| crystal | symmetry | system | method | result | experiment |
|---|---|---|---|---|---|
| cubic perovskite SrSiO3 | - | - | r2SCAN+rVV10 | volume 9.7 Å^3/atom | SrSiO3 (C2/c): volume = 14.87 Å³/atom (293 K, diffraction) |
| half-Heusler MgPdSb | F-43m | - | r2SCAN+rVV10 | density ρ 6.80 g cm⁻³; decomposition energy ΔEd (compound minus competing phases) -48 meV atom⁻¹; atomisation energy per atom 3.67 eV per atom; N(EF) 0.40 per eV per atom | - |
| LiBaAl4O6N | #186 | - | r²SCAN | density ρ 3.87 g cm⁻³; decomposition energy ΔEd (compound minus competing phases) 44 meV atom⁻¹; atomisation energy per atom 5.97 eV per atom | - |
| AuAcO2 | #166 | - | HSE | calculated VBM–CBM gap 3.55 eV | - |
| Au3P2 | R-3m | compare: mixture | GGA-PBEsol | V_PBEsol 19.11 Å^3/atom; PBEsol formation energy -0.087 eV per atom | - |
| BaGa2SiTe6 | #15 | (110)-oriented surface | r2SCAN+rVV10 | ionization potential (IP) 5.49 eV | - |
| ReRu3Si2 | #123 | - | r²SCAN | density ρ 11.72 g cm⁻³; atomisation energy per atom 6.40 eV per atom; N(EF) 0.352 per eV per atom | - |
| pyrazine-bridged coordination polymer [Ni(TiF6)(C4H4N2)2] | - | - | PBE-D4 | pore-limiting diameter 3.22 angstrom; magnitude of the CO2 adsorption energy 56.3 kJ/mol; magnitude of the C2H2 adsorption energy 56.7 kJ/mol; binding energy E_bind for Xe 33.9 kJ/mol | - |